Calculated properties

SrPbTi₂O₆ in I4mm was studied in r²SCAN, where its energy of formation equals -3.00 eV per atom.
A neutral tellurium vacancy defect in Sr₆Cd₂As₂Te₅ in R3̄m (tellurium chemical potential at its upper limit) was studied in r2SCAN+rVV10, where its defect formation energy equals 3.50 eV.
Mn2Pd9I in P-4m2 was studied in r²SCAN, where its shear modulus equals 33 GPa and its Young's modulus equals 84 GPa.
the (110) cubic tricesium antimonide surface was studied in r2SCAN+rVV10, where its semilocal ionisation energy equals 2.00 eV and its semilocal electron affinity equals 0.75 eV. In the lab, Cs3Sb (Fm-3m) shows an electron affinity of 0.45 eV (film, model fit to photoemission yield). In the lab, Cs3Sb (phase not stated) shows an ionisation energy of 2.05 eV (intrinsic photoelectric threshold).
Within r2SCAN+rVV10, antimony tritelluride in P3̄c1 is found to have a bulk modulus of 26 GPa. In experiments on Sb2Te3 (R-3m), the bulk modulus is 44.8 GPa (single crystal).
Within r2SCAN+rVV10, Cu₃Ga in P6₃/mmc is found to have a bulk modulus of 156 GPa.
Within r²SCAN, HfZrCu2GeSi in I4mm is found to have a calculated band gap of 0.00 eV.
Within HSE06, vanadium(IV) sulfide in P6̄2c is found to have a calculated least direct gap of 1.03 eV.
Within HSEsol, MgCd₂O₃ in C2/m is found to have a net moment of 0.00 μB per atom.
Within HSE06, Y₂AlIrMo₂O₁₂ in P2₁ is found to have a calculated band gap of 1.83 eV.
Within the study of adsorption in HSE06 (starting from r2SCAN's structures), the (111) surface of L12 Cu3Au in Pm-3m is found to have an adsorption energy of O by HSE06 of 1.44 eV, an adsorption energy of OH by HSE06 of 0.30 eV and an adsorption energy of O less that of OH by HSE06 of 1.14 eV.
Within HSE06, lutetium tungstate in Pbcn is found to have a volume of 20.5 Å³ per atom.
Within r²SCAN, OsIr3Al5 in I4mm (remark: the magnetic order is undecided) is found to have a largest atomic moment of 0.26 μB, a magnetisation of 0.00 T, a size of the spin polarisation at Fermi level of 0.00 % and a lead of parallel spins over the best other order of 0.0 meV per magnetic atom.
Within r²SCAN, Hf3In2C2 in R-3m is found to have an energy of formation of -0.75 eV per atom.
cupric selenide in P6₃mc was studied in r²SCAN, where its volume equals 20.1 Å³ per atom. As measured, CuSe (P63/mmc) has a volume of 19.31 Å³/atom (diffraction).
Within r2SCAN+rVV10, BaLuYSn₂Se in Pmmn is found to have a density of 6.82 g/cm³, an energy above competing phases of 70 meV/atom, a cohesive energy of 4.74 eV/atom and a states at Fermi level of 0.37 per eV per atom.
Within r²SCAN, CsLaThTiO₆ in P4/nmm is found to have a net moment of 0.00 μB per atom.
Ge2Sb in Cmcm was studied in r²SCAN, where its energy of formation equals 0.14 eV per atom.
Within r²SCAN, CaTa2Ru3 in P4/mmm is found to have a density of 11.37 g/cm³, an energy above competing phases of -5 meV/atom, a cohesive energy of 6.49 eV/atom and a states at Fermi level of 0.28 per eV per atom.
Within r²SCAN, LaMgAlSiN₄ in I4̄ is found to have an energy of formation of -1.37 eV per atom.
AgInSi₂As₄ in I4̄ was studied in a fit to the RPA's screening (on r2SCAN's bands), where its inverse range of the screening equals 1.20 Å⁻¹.
Within r2SCAN+rVV10, Ca₂Y₂O₅ in R3̄m is found to have a bulk modulus of 132 GPa.
Within r²SCAN, Mo₂Rh in P2₁/m is found to have an energy of formation of -0.05 eV per atom.
Within HSE06, CeTbSe₃ in R3c (remark: 4f levels left out) is found to have a calculated band gap of 2.99 eV.